Simulation summary

compound & space group & system & functional & remark & top zone-centre optical mode [cm⁻¹] & measured \\
\hline
Nb2VRe & P2/m & - & PET-OMat-S (machine-learned potential) & without LO-TO splitting & 280 & - \\
fluorite-type CoSi2 & Fm-3m & (001)-plane biaxial strain: -3% & DFT-PBEsol & without LO-TO splitting & 379 & - \\
Cd3ZnSe4 & Cm & - & Stillinger-Weber (force field) & without LO-TO splitting & 305 & - \\
wurtzite CdS & - & under biaxial strain of +2% in the (10-10) plane, other dimensions fixed & DFT-PBEsol & without LO-TO splitting & 278 & CdS (F-43m): highest zone-centre phonon 246 cm⁻¹ (film, 4.1 nm, 100 K, in situ resonant Raman) \\
D022 NbAl3 & - & - & DFT (LDA) & without LO-TO splitting & 363 & - \\
MgTe & P63mc & +3% [11-20] uniaxial strain & DFT-PBEsol & without LO-TO splitting & 273 & - \\
TaMoC2 & P4/mmm & - & DFT-PBE & without LO-TO splitting & 590 & - \\
rock salt ZrN & Fm-3m & - & PET-OMAD-S (machine-learned potential) & without LO-TO splitting & 504 & - \\
In3GaSe4 & P3m1 & - & PET-OMat-S+D3(BJ) (machine-learned potential) & without LO-TO splitting & 253 & - \\
Zr3Ag & Pm-3m & (001)-plane biaxial strain: -0.5% & DFT (r2SCAN) & without LO-TO splitting & 191 & - \\
NiPS3 & C2/m & +0.75% biaxial strain in the (001) plane & rVV10 & without LO-TO splitting & 522 & unstrained NiPS3 (monoclinic layered, C2/m): highest zone-centre phonon 588 cm⁻¹ (Raman spectroscopy) \\
Si2N2O & Cmc21 & - & DFT-PBEsol & without LO-TO splitting & 1053 & - \\
HfTaN2 & P-6m2 & +1.5% uniaxial strain along [0001], other dimensions held & DFT-PBEsol & without LO-TO splitting & 639 & - \\
rock salt InN & - & external pressure of 12 GPa & PBE+rVV10L & without LO-TO splitting & 327 & InN (F-43m): highest zone-centre phonon 457 cm⁻¹ (film, Raman scattering) \\
Ba4Mg2P3Cl3 & C2/m & - & SevenNet-l3i5 (machine-learned potential) & without LO-TO splitting & 436 & - \\
wurtzite CdSe & - & - & SevenNet-0+D3(BJ) (machine-learned potential) & without LO-TO splitting & 181 & - \\
cubic K2SnBr6 & - & (110)-plane biaxial strain: -1.5% & DFT-PBE & without LO-TO splitting & 205 & - \\
Na3PSe4 & I-43m & constrained to the Na3SbSe4 lattice & DFT (r2SCAN) & without LO-TO splitting & 407 & - \\
Ti2MoCN2 & P3m1 & - & PET-OMAD-S (machine-learned potential) & without LO-TO splitting & 675 & - \\
In2SeS & P-3m1 & - & PET-MAD-S 1.6+D3(BJ) (machine-learned potential) & without LO-TO splitting & 289 & - \\
SnCdSeTe & Pm & - & DFT (LDA) & without LO-TO splitting & 149 & - \\
LaY2LuO6 & P3m1 & - & MACE-MPA-0 (machine-learned potential) & without LO-TO splitting & 555 & - \\
MoTe2 & - & two-dimensional crystal & DFT (LDA) & without LO-TO splitting & 295 & - \\
Cd2PbSSe2 & I-4m2 & - & DFT-PBE & without LO-TO splitting & 228 & - \\